DFT results

NbSiC2 in #156, point defect N_C (next to 3 Si), 1 in 16 by MACE-MPA-0 (machine-learned potential) → substitution energy E_sub -1.38 eV
r-BN in R3m, neutral O interstitial, 50-atom cell by hybrid DFT (HSE06) → calculated largest eigenvalue gap in the neighborhood of the Fermi level 4.808 eV, calculated gap between the highest occupied and lowest unoccupied levels 4.808 eV; vs lab value: undoped BN (3-layer polytype, R3m): optical gap = 5.95 eV (8 K, micro-photoluminescence)
Sn3S2Se4 in #12 by r2SCAN+D3(BJ) → cell volume per atom 25.2 Å^3/atom
W2GeSi3 in #38, neutral point defect V_Si (next to 3 Ge, 2 Si and 5 W), 36-atom cell by r2SCAN+D3(BJ) → D(E) averaged from about 0.4 eV below to about 0.4 eV above E_F 0.281 states/eV per atom